{"compound": "AlCd2Ir21", "space_group": "#71", "method": "PET-MAD-S 1.6 (machine-learned potential)", "polycrystalline transverse sound velocity [km/s]": 2.590, "Debye temperature from elastic wave velocities [K]": 352.3}
{"compound": "B4CaSc", "space_group": "#191", "system": "(11-20) slab, 7.9 Å thick layer", "method": "r²SCAN", "near-Fermi-level density of states (DOS, window half-width ≈ 0.2 eV) [states/eV per atom]": 0.296}
{"compound": "HfN5Nb4", "space_group": "#87", "system": "(100) slab, 3.5 Å thick layer", "method": "r²SCAN", "average nearest-neighbor distance ⟨dNN⟩ [Å]": 2.070, "slab thickness between the outermost nuclei [Å]": 2.783, "minimum interatomic distance [Å]": 2.027}
{"compound": "Ir2Sn2Zn", "space_group": "#164", "system": "neutral Ir-on-Zn antisite (Ir_Zn), supercell of 30 atoms", "method": "r2SCAN+SOC", "near-Fermi-level density of states (DOS, window half-width ≈ 0.4 eV) [states/eV per atom]": 0.428}
{"compound": "hexagonal iron monogermanide", "method": "LDA (VWN)", "net spin moment [Bohr magnetons per atom]": 0.61, "measured": "FeGe (cubic B20, P213): saturation moment per atom = 0.5 μB"}
{"compound": "NbNi3", "system": "(001)-oriented slab, ≈14 Å thick, Nb → Ta substitution at the outermost Nb sites", "method": "HSE06", "near-Fermi-level density of states (DOS, window half-width ≈ 0.2 eV) [states/eV per atom]": 0.361}
{"compound": "Ni4In3Bi3", "space_group": "Pm", "method": "GGA-PBEsol", "near-Fermi-level density of states (DOS, window half-width ≈ 0.4 eV) [states/eV per atom]": 0.594, "modulus of rigidity (Hill average) [GPa]": 21.42, "VRH Young's modulus [GPa]": 59.12, "isotropic Poisson ratio (VRH)": 0.380}
{"compound": "BaLaO", "space_group": "#129", "system": "Sr incorporated on the La sublattice (Sr_La), substitution level 1/8", "method": "SevenNet-l3i5 (machine-learned potential)", "energy of substitution [eV]": 0.48}
{"compound": "NiV2Se6", "space_group": "C2/m", "system": "S substituting for Se (site 2 of 3), 1 in 18", "method": "r2SCAN+D3(BJ)", "energy of substitution [eV]": -0.42}
{"compound": "AlGa2Si3P3", "space_group": "Cm", "method": "GGA-PBEsol", "⟨ε∞⟩": 11.29, "directionally averaged long-wavelength refractive index": 3.360}
{"compound": "Ag2As2CaLi2", "space_group": "#166", "method": "PET-OMAD-S (machine-learned potential)", "K0 [GPa]": 54}
{"compound": "AlBaMgPt2", "space_group": "#119", "system": "(100) slab, 8.6 Å thick layer", "method": "HSE06", "remark": "doubtful: it includes the strain energy of another functional's geometry", "surface energy γ [J/m²]": 0.91}
{"compound": "Ba2CaO6Ta", "space_group": "#12", "method": "HISS", "near-Fermi-level density of states (DOS, window half-width ≈ 0.2 eV) [states/eV per atom]": 0.698}
{"compound": "Mg2Hf2Pt3", "space_group": "R-3m", "system": "(10-11) surface, 11.7 Å film", "method": "rev-vdW-DF2", "remark": "doubtful: it includes the strain energy of another functional's geometry", "surface energy γ [J/m²]": 1.92}
{"compound": "Ba3Cu2O5", "space_group": "#71", "system": "(010) slab, 4.0 Å thick layer", "method": "r²SCAN", "surface energy γ [J/m²]": 0.77}
{"compound": "BiCa2F", "space_group": "#14", "system": "(001) slab, 6.9 Å thick layer", "method": "GGA-PBEsol", "surface energy γ [J/m²]": 0.42}